First-principles data

Q: What does revM11 give for CH3Cl [#36] (at 1.5 GPa)?
A: The calculated E_g (direct) is 13.07 eV.

Q: What does DD-RSH-CAM give for InY5N6 [#10]?
A: The calculated E_g (direct) is 1.758 eV.

Task: estimate the rMS-RPBEl result for trirutile-type Ta2MgO6.
Answer: calculated E_g (direct) 3.046 eV
When Ta2MgO6 (P42/mnm) is measured, the optical gap is 4.28 eV (at an unstated temperature, from the absorption edge in transmission, on a single crystal).

Task: estimate the mTASK result for Tl2Fr2I3Br [#6] (+2% uniaxial strain along [001], other dimensions held).
Answer: calculated E_g (direct) 5.583 eV